YTaN2 (P63/mmc) by r2SCANh -> mean atomic volume 12.0 A^3/atom
Nb₂N₃ (Pnma) by r²SCAN -> bulk modulus 300 GPa; vs lab value: bulk modulus = 300 GPa (compression in a diamond anvil cell)